Within LAK, rhombohedral BaCaSbBr in R-3m is found to have a volume of 40.0 Å³/atom.

monoclinic Ti5In2 in C2/m (-2% [001] uniaxial strain) was studied in r2SCAN, where its volume equals 18.1 Å³/atom.

Within PET-MAD-S 1.6 (machine-learned potential), monoclinic Ge2Cd2S3Te in Cm is found to have a volume of 23.1 Å³/atom.

tetragonal Ce2CuRuSi2 in P-4m2 (+1.5% (001) biaxial strain) was studied in PBEsol, where its volume equals 18.8 Å³/atom.

Within SevenNet-0 (machine-learned potential), trigonal Sr3NiBi2O9 in P-3m1 is found to have a volume of 14.5 Å³/atom.

laitakarite (Bi4Se3) (-1.2% [0001] uniaxial strain) was studied in rVV10, where its volume equals 31.7 Å³/atom. In the lab, unstrained Bi4Se3 (R-3m) shows a volume of 30.08 Å³/atom (diffraction).

Within r²SCAN+D3(BJ), Nb2MoTe6 in C2/m is found to have a volume of 26.6 Å³/atom.

Within rev-vdW-DF2, monoclinic ZrSn2S3Se3 in Cm is found to have a volume of 24.6 Å³/atom.

Within SevenNet-0 (machine-learned potential), rhombohedral YAlB2O6 in R-3 is found to have a volume of 10.0 Å³/atom.

Within MACE-MPA-0 (machine-learned potential), Li5RhO4 in C2/m is found to have a volume of 10.5 Å³/atom.

MgAl2Te4 in I422 (at 4 GPa) was studied in SevenNet-l3i5 (machine-learned potential), where its volume equals 26.9 Å³/atom.

cubic NbRuCu4 in F-43m was studied in r²SCAN+rVV10, where its volume equals 12.5 Å³/atom.

Within r2SCAN, rhombohedral MgGa2HfO6 in R3 (+1.5% [0001] uniaxial strain) is found to have a volume of 10.6 Å³/atom.

tetragonal Be4ZnTe5 in I-4m2 was studied in r2SCAN, where its volume equals 23.8 Å³/atom.

tetragonal VAl2Fe in I4/mmm was studied in SevenNet-0 (machine-learned potential), where its volume equals 13.3 Å³/atom.

Within HSE06, orthorhombic CsRb2CdF5 in Immm (-2.25% (100) biaxial strain) is found to have a volume of 20.8 Å³/atom.